HSE06+D3(BJ) predicts that monoclinic ScSb3S2Se2Te2 in Cm, No. 8 has a calculated band gap of 0.8 eV.

HSE06 gives monoclinic NaLu2NbO6 in P21/c, No. 14 a calculated band gap of 5.3 eV.

rev-vdW-DF2 gives monoclinic In3Al3As4Sb2 in Cm, No. 8 a calculated band gap of 0.0 eV.

HSE06 predicts that hexagonal NaScAsH in P63mc, No. 186 (with the lattice vectors of NaAlAsH) has a calculated band gap of 2.5 eV.

HSE06 gives tetragonal Pt2Ni2AgRu3 in I4mm, No. 107 a calculated band gap of 0.0 eV.

SCAN predicts that ZrSi4C5 in P3m1 has a calculated band gap of 1.3 eV.

HSEsol predicts that D022 ZrAl3 has a calculated band gap of 0.0 eV. Experiment gives ZrAl3 (tetragonal, I4/mmm) a band gap of 0 eV (a metal, no gap).

HSE06 gives rhombohedral KSmSe2 in R-3m, No. 166 a calculated band gap of 0.0 eV.

r²SCAN+D3(BJ) predicts that monoclinic HfTa2Pt2S10 in C2/m, No. 12 (+3% isotropic strain within the (001) plane) has a calculated band gap of 0.0 eV.

HSEsol predicts that cubic ordered Al0.75Ga0.25N in Pm-3m, No. 221 has a calculated band gap of 3.2 eV. When Al0.75Ga0.25N (alloy, wurtzite, P63mc) is measured, the band gap is 5.25 eV (film, 300 K, deep-UV photoluminescence).

HSEsol predicts that Cu3AuSn6 in R-3m has a calculated band gap of 0.0 eV.

M05 gives orthorhombic BaSiO3 in P212121, No. 19 (-1.2% isotropic strain within the (100) plane) a calculated band gap of 7.7 eV.

HSE06 gives tetragonal Pb3SeTe2 in I4/mmm, No. 139 a calculated band gap of 0.9 eV.

TM gives hexagonal Au5Zn in P-62m, No. 189 (ε = -1.5% along [0001], all other strain components zero) a calculated band gap of 0.0 eV.

HSE06 gives orthorhombic Ga2AlB2As5 in Imm2, No. 44 a calculated band gap of 1.2 eV.

DD-r²SCANH predicts that triclinic C6Al2Cl10N2S4 in P-1, No. 2 has a calculated band gap of 2.5 eV.

r²SCAN predicts that orthorhombic CaTi2O4 in Cmcm, No. 63 has a calculated band gap of 0.0 eV.

optB88-vdW gives γ-Nb4N3 in I4/mmm (+6.75% shear strain between [001] and [100]) a calculated band gap of 0.0 eV. Experiment gives unstrained NbN0.75 (alloy) a band gap of 0 eV (metallic, no gap).

evGW@r²SCAN predicts that hexagonal TlRbLa2O4 in P-6m2, No. 187 (with the lattice vectors of CsRbLa2O4) has a calculated band gap of 3.6 eV.

PBEsol+DMFT gives cubic SmNiO3 in Pm-3m, No. 221 (remark: 4f levels left out) a calculated band gap of 0.0 eV.

evGW@r²SCAN gives monoclinic Mg2LaNbO6 in C2/m, No. 12 a calculated band gap of 5.2 eV.

r²SCAN gives tetragonal Sr2TaPt4Si3 in P-4m2, No. 115 a calculated band gap of 0.0 eV.

HSE12s gives trigonal Mg6Co2Ag in P-3m1, No. 164 a calculated band gap of 0.0 eV.

HSE06 predicts that CsCN in Cc (at 0.5 GPa) has a calculated band gap of 6.6 eV.

SCAN+rVV10 gives tetragonal BaSiN2 in I-42d, No. 122 a calculated band gap of 2.6 eV. Experimentally, BaSiN2 (Cmce) has a band gap of 4.1 eV (powder, diffuse reflectance).

HSE06 predicts that orthorhombic Ga5Al2N7 in Imm2, No. 44 (Imm2 ordering, 43% unlike pairs) has a calculated band gap of 3.5 eV.

r²SCAN+rVV10 gives Hf3TiSe5Te3 in P3m1 a calculated band gap of 0.0 eV.

PBEsol+DMFT predicts that tetragonal YRuPO in P4/nmm, No. 129 (under biaxial strain of +1% in the (001) plane, other dimensions fixed) has a calculated band gap of 0.0 eV.

TM gives 21H-SiC in P3m1 (+2% biaxial strain in the (0001) plane) a calculated band gap of 1.4 eV. Experimentally, unstrained SiC (4H, P63mc) has a band gap of 3.2 eV (scanning tunnelling spectroscopy).

HSE06 gives Bi2O2Te in I4/mmm (+1% uniaxial strain along [110], other dimensions held) a calculated band gap of 0.3 eV.

PBEsol predicts that tetragonal Pb2Cd2SeTe3 in I4/mmm, No. 139 has a calculated band gap of 0.0 eV.

HSE06 gives monoclinic Au3Bi3Te5Se in Cm, No. 8 (with the lattice vectors of In3Bi3Te5Se) a calculated band gap of 1.1 eV.